First-principles data

formula & space group & system & method & remark & result & measured \\
\hline
Nb$_{2}$RuAl$_{3}$ & P6$_{3}$/mmc & - & WC & - & electronic density of states near the Fermi level (within about 0.4 eV) 0.657 states/eV per atom & - \\
HfZrV$_{6}$Ge$_{4}$ & Amm2 & - & r²SCAN & - & theoretical bandgap 0.0 eV & - \\
Ag$_{2}$HgGeS$_{2}$Te$_{2}$ & Fmm2 & - & PET-OMat-S (machine-learned potential) & - & atomic volume 29 Å³ per atom & - \\
LiAgB2S4 & I-4 & - & HSE12 & - & theoretical direct band gap 3.764 eV & - \\
NaCaLuH$_{6}$ & P$\bar{6}$ & (11$\bar{2}$0)-plane biaxial strain: +1.6%, cell clamped out of plane & HSE06 & - & ⟨d$_{NN}$⟩ 2.208 Å; d$_{min}$(H–first shell) 2.172 Å; distance from hydrogen to the furthest atom in its first coordination sphere 2.640 Å & - \\
Pb4SnS3Se2 & I4/mmm & +3.6% biaxial strain in the (110) plane & MACE-MPA-0 (machine-learned potential) & - & atomic volume 30 Å³ per atom & - \\
Co$_{2}$Zn$_{2}$SnGe & Amm2 & - & r²SCAN & - & unit cell dimension a 4.293 Å; lattice parameter b 5.380 Å; lattice parameter c 8.095 Å; density 7.815 g cm⁻³; ⟨d$_{NN}$⟩ 2.434 Å & - \\
Ti$_{5}$Al & Cmmm & biaxial ε$_{∥}$ = +0.8%, (001) plane & EAM (force field) & - & strain-induced change in total energy 0.903 meV/atom; mean in-plane stress (negative in compression) 1.025 GPa & - \\
Cd2Hg2ZnTe5 & I-4m2 & - & mTASK & - & hole eff. mass (directional harmonic avg.) 0.185 m₀ & - \\
thortveitite-type indium pyrosilicate & - & +1.6% uniaxial deformation along [001], cell otherwise fixed & GGA-PBEsol & doubtful & hole eff. mass (directional harmonic avg.) 2.017 m₀ & - \\
Ag3In5 & Cm & - & r²SCAN & - & density 8.343 g cm⁻³; ⟨d$_{NN}$⟩ 2.895 Å; unit cell dimension a 18.51 Å; lattice parameter b 3.298 Å; lattice parameter c 5.882 Å; β (conventional cell) 95.70 degrees & - \\
A15 Nb$_{3}$Ir & - & under uniaxial strain of +0.5% in the [111] direction & GGA-PBEsol & - & atomic volume 17 Å³ per atom & unstrained Nb3Ir (Pm-3n): volume 16.89 Å³/atom (diffraction) \\
Ti$_{2}$WCo$_{6}$Ni$_{3}$ & R3m & - & SevenNet-l3i5 (machine-learned potential) & - & atomic volume 12 Å³ per atom & - \\
BaAu$_{2}$HfSe$_{4}$ & I222 & - & PET-OMAD-S (machine-learned potential) & - & K$_{0}$ 33 GPa & - \\
Ba$_{2}$CoUO$_{6}$ & Fm$\bar{3}$m & - & GGA-PBEsol & - & magnetization M 0.3 μB/atom & - \\
Cu$_{3}$Se$_{2}$ & R32 & at 4 GPa & r²SCAN & - & atomic volume 16 Å³ per atom & Cu3Se2 (P-421m) at ambient pressure: volume 17.56 Å³/atom (diffraction) \\
CdGa$_{2}$PbAs$_{4}$ & I$\bar{4}$2m & - & TPSSh & - & theoretical bandgap 0.0 eV & - \\
LaIrIn$_{2}$ & Cmcm & - & r²SCAN+rVV10+SOC & doubtful: it includes the strain energy of another functional's geometry & formation energy -0.6 eV per atom & - \\
L12 TaCo$_{3}$ & Pm$\bar{3}$m & [001], [110] shear strain component = +1.5% & rSCAN & - & electronic density of states near the Fermi level (within about 0.2 eV) 0.735 states/eV per atom; Fermi velocity averaged over the Fermi surface 2.917 10⁵ m/s; strain-induced change in total energy 1.405 meV/atom; τ 2.813 GPa & - \\
tetragonal MoBO4 & I-4, tetragonal & - & PET-OMat-S (machine-learned potential) & doubtful: it relaxed to a cell whose proportions differ from the given one's by over 8%; without LO-TO splitting & highest phonon wavenumber at q = 0 (without LO–TO splitting) 954 cm-1 & - \\
Cd$_{3}$SeTe$_{2}$ & C222 & - & GGA-PBEsol & - & electronic density of states near the Fermi level (within about 0.2 eV) 0.017 states/eV per atom & - \\
EuAg$_{2}$Si$_{2}$ & I4/mmm & biaxial ε$_{∥}$ = +1.6%, (110) plane & GGA-PBEsol & - & magnetization M 1.3 μB/atom & - \\
Ba3SnO4 & Pmm2 & - & SevenNet-0 (machine-learned potential) & doubtful: it relaxed to a cell whose proportions differ from the given one's by over 8% & atomic volume 20 Å³ per atom & - \\
Ti$_{4}$N$_{5}$ & I4/m & [110], [001] shear strain component = +1.8% & r²SCAN & - & ⟨d$_{NN}$⟩ 2.042 Å; d$_{min}$(N–first shell) 2.041 Å; distance from nitrogen to the furthest atom in its first coordination sphere 2.205 Å & - \\
V2MoO8 & Cmm2 & +1.5% uniaxial strain along [100] & PET-MAD-S 1.6 (machine-learned potential) & - & strain-induced change in total energy 1.674 meV/atom; uniaxial stress σ (positive in tension) 2.743 GPa & - \\
TiW$_{2}$Al$_{6}$ & C222 & - & SCAN & - & electronic density of states near the Fermi level (within about 0.2 eV) 0.760 states/eV per atom & - \\
C$_{12}$H$_{4}$I$_{4}$Te$_{2}$S$_{4}$ & P$\bar{1}$ & - & r²SCAN+D3(BJ) & - & density 3.347 g cm⁻³; ⟨d$_{NN}$⟩ 1.517 Å; unit cell dimension a 7.762 Å; lattice parameter b 8.154 Å; lattice parameter c 9.542 Å; average distance from the Te site to the atoms in its nearest-neighbour shell 2.137 Å & - \\
BeHg$_{2}$ZnTe$_{4}$ & R3m & - & GGA-PBEsol & without LO-TO splitting & highest phonon wavenumber at q = 0 (without LO–TO splitting) 458 cm-1 & - \\
Sr2WTiO6 & C2/m & -1.6% uniaxial strain along [100] & HSE06 & - & atomic volume 12 Å³ per atom & - \\
Sr$_{2}$Au$_{6}$Sn & C2/m & - & HSE06 & - & theoretical bandgap 0.0 eV & - \\
δ-tantalum(III) nitride & - & at 5 GPa & PET-OMat-S (machine-learned potential) & - & atomic volume 11 Å³ per atom & TaN (P6/mmm) at ambient pressure: volume 11.31 Å³/atom (diffraction) \\
Fe$_{2}$CoPt$_{3}$ & Cmmm & at 10 GPa & GGA-PBEsol & - & electronic density of states near the Fermi level (within about 0.4 eV) 0.934 states/eV per atom; spin polarisation near the Fermi level -37.31 %; maximum local spin moment 2.885 μ_B & - \\